Simulation summary

| Crystal | Symmetry | System | Method | Result | measured |
|---|---|---|---|---|---|
| Zr3Au4Sn4 | Immm | - | DFT (r2SCAN) | atomic volume 21.5 Å^3/atom | - |
| Sr2PdO3 | Pmm2 | - | r2SCAN+rVV10 | magnetic moment 0.00 μB/atom | - |
| ZrOs2 | P63/mmc | - | DFT (r2SCAN) | atomic volume 16.7 Å^3/atom | volume = 16.57 Å³/atom (diffraction) |
| LiSr2MgZnGaN4 | P21 | - | HSEsol | calculated minimum vertical gap between the valence and conduction bands 2.78 eV; calculated Eg^SOC 2.77 eV; mass per unit volume 5.04 g/cm³; energy relative to competing phases 13 meV atom⁻¹ | - |
| Fe2RhBO6 | Pna21 | - | r2SCAN+U | maximum atomic magnetic moment μ_max 3.84 Bohr magnetons; magnetic polarization J 0.00 T; energy advantage of parallel spin alignment over the best alternative arrangement -140 meV per magnetic atom | - |
| NaLi5Nb2Si8O24 | P1 | - | hybrid DFT (HSE06) | calculated band gap 5.88 eV | - |
| Na4Cu2SbP | Amm2 | - | DFT (r2SCAN) | optical dielectric constant calculated with r2SCAN 9.29 | - |
| Zr3As | P42/n | (310) surface | DFT (r2SCAN) | work function Φ 3.27 eV | - |